Y2LuRu2In (I4/mmm) / r2SCAN meta-GGA / density of states N(E) averaged over approximately E<sub>F</sub> ± 0.4 eV: 0.469 states/eV per atom / Γ-point frequency of the computational cell's topmost phonon branch: 209.7 1/cm / mixing enthalpy with respect to P4/mmm Y<sub>3</sub>Ru<sub>2</sub>In and P4/mmm Lu<sub>3</sub>Ru<sub>2</sub>In: 9.850 meV atom⁻¹
ordered Zr<sub>0.5</sub>Ti<sub>0.5</sub>Zn<sub>5</sub> (C2/m) / DFT (PBEsol) / density of states N(E) averaged over approximately E<sub>F</sub> ± 0.4 eV: 0.418 states/eV per atom / shear modulus (VRH average): 53.60 GPa / VRH Young's modulus: 137.4 GPa / Γ-point frequency of the computational cell's topmost phonon branch: 255.2 1/cm / mixing enthalpy with respect to Cmmm TiZn<sub>5</sub> and Cmmm ZrZn<sub>5</sub>: 6.066 meV atom⁻¹ / Poisson's ratio (Voigt–Reuss–Hill average): 0.281
La3P2Se (C2/m) / HSE06 hybrid DFT / density of states N(E) averaged over approximately E<sub>F</sub> ± 0.4 eV: 0.233 states/eV per atom
Rb<sub>3</sub>CsH<sub>4</sub>Po<sub>4</sub> (Imm2) / GAM / density of states N(E) averaged over approximately E<sub>F</sub> ± 0.4 eV: 0.543 states/eV per atom
In3Sn2GeSb3 (R3) / DFT-LDA / density of states N(E) averaged over approximately E<sub>F</sub> ± 0.4 eV: 0.386 states/eV per atom
SnZrTi<sub>2</sub>S<sub>8</sub> (Cm) / DFT-LDA / density of states N(E) averaged over approximately E<sub>F</sub> ± 0.4 eV: 0.185 states/eV per atom
CoTeO (P4/nmm) / DFT (PBEsol) (remark: doubtful: the run may have ended in a false, metastable or unconverged electronic or spin state) / density of states N(E) averaged over approximately E<sub>F</sub> ± 0.4 eV: 1.016 states/eV per atom / spin polarization near E<sub>F</sub>: -42.31 % / Γ-point frequency of the computational cell's topmost phonon branch: 427.1 1/cm / largest atomic spin magnetic moment: 1.702 μ_B
Sc<sub>3</sub>YGe<sub>4</sub> (Cm) / r2SCAN+SOC / density of states N(E) averaged over approximately E<sub>F</sub> ± 0.4 eV: 0.479 states/eV per atom / mixing enthalpy with respect to Cmcm ScGe and Cmcm YGe: 25.79 meV atom⁻¹
Ta2Ru3VN6 (P-6m2) / HSE06 hybrid DFT / density of states N(E) averaged over approximately E<sub>F</sub> ± 0.4 eV: 0.512 states/eV per atom
Mg2RuGa3 (R-3m) / DFT-LDA / density of states N(E) averaged over approximately E<sub>F</sub> ± 0.4 eV: 0.400 states/eV per atom
Nb5TaC3N3 (P3m1) / DFT (PBEsol) / density of states N(E) averaged over approximately E<sub>F</sub> ± 0.4 eV: 0.393 states/eV per atom / shear modulus (VRH average): 167.9 GPa / VRH Young's modulus: 430.5 GPa / elastic stiffness constant C<sub>11</sub>: 591.5 GPa / elastic stiffness constant C<sub>12</sub>: 201.0 GPa / elastic stiffness constant C<sub>13</sub>: 184.4 GPa
AlFe (Pm-3m) / HISS / density of states N(E) averaged over approximately E<sub>F</sub> ± 0.4 eV: 0.251 states/eV per atom / spin polarization near E<sub>F</sub>: -40.16 % / largest atomic spin magnetic moment: 2.834 μ_B [expt.: ordered moment = 0 μB (for Fe)]
Sn<sub>2</sub>Ca (P2<sub>1</sub>/m) / rev-vdW-DF2 / density of states N(E) averaged over approximately E<sub>F</sub> ± 0.4 eV: 0.561 states/eV per atom
PtB (I4/mmm) / r2SCAN+SOC / density of states N(E) averaged over approximately E<sub>F</sub> ± 0.4 eV: 0.109 states/eV per atom
ordered Cd<sub>0.5</sub>Hg<sub>0.5</sub>Se (P4/mmm) / HSE03 / density of states N(E) averaged over approximately E<sub>F</sub> ± 0.4 eV: 0.256 states/eV per atom / Γ-point frequency of the computational cell's topmost phonon branch: 153.1 1/cm
Sn<sub>4</sub>HfSe<sub>9</sub>Te (P3m1) / r2SCAN+rVV10 / density of states N(E) averaged over approximately E<sub>F</sub> ± 0.4 eV: 0.085 states/eV per atom
AlFe<sub>2</sub>B<sub>2</sub> MAB phase / r2SCAN meta-GGA / density of states N(E) averaged over approximately E<sub>F</sub> ± 0.4 eV: 0.191 states/eV per atom / spin polarization near E<sub>F</sub>: 27.19 % / largest atomic spin magnetic moment: 1.604 μ_B [expt.: ordered moment = 1.22 μB (for Fe, 5 K, SQUID saturation magnetization per Fe atom)]
TiMo2SnS8 (P2/m) / DFT-LDA / density of states N(E) averaged over approximately E<sub>F</sub> ± 0.4 eV: 0.630 states/eV per atom / largest atomic spin magnetic moment: 0.000 μ_B
PtLaSb (Cmcm) / r2SCAN meta-GGA / density of states N(E) averaged over approximately E<sub>F</sub> ± 0.4 eV: 0.383 states/eV per atom / Γ-point frequency of the computational cell's topmost phonon branch: 193.3 1/cm
Ag8SnGe3 (P1) / DFT (PBEsol) / density of states N(E) averaged over approximately E<sub>F</sub> ± 0.4 eV: 0.333 states/eV per atom / Γ-point frequency of the computational cell's topmost phonon branch: 153.0 1/cm / mixing enthalpy with respect to C2/m Ag<sub>2</sub>Sn and C2/m Ag<sub>2</sub>Ge: 0.708 meV atom⁻¹
HfTa<sub>4</sub>VC<sub>6</sub> (P-3m1) / r2SCAN+D3(BJ)-ATM / density of states N(E) averaged over approximately E<sub>F</sub> ± 0.4 eV: 0.337 states/eV per atom
Ta2MoCu6Al3 (Cmmm) / HSE06 hybrid DFT / density of states N(E) averaged over approximately E<sub>F</sub> ± 0.4 eV: 0.309 states/eV per atom / mixing enthalpy with respect to P4/mmm TaCu<sub>2</sub>Al and P4/mmm MoCu<sub>2</sub>Al: -26.64 meV atom⁻¹
La4Pt4SbAs3 (Imm2) / r2SCAN-L / density of states N(E) averaged over approximately E<sub>F</sub> ± 0.4 eV: 0.378 states/eV per atom
NbFeIr6 (P-6m2) / AM05 (remark: not the ground state) / density of states N(E) averaged over approximately E<sub>F</sub> ± 0.4 eV: 0.769 states/eV per atom / spin polarization near E<sub>F</sub>: 26.17 % / largest atomic spin magnetic moment: 2.719 μ_B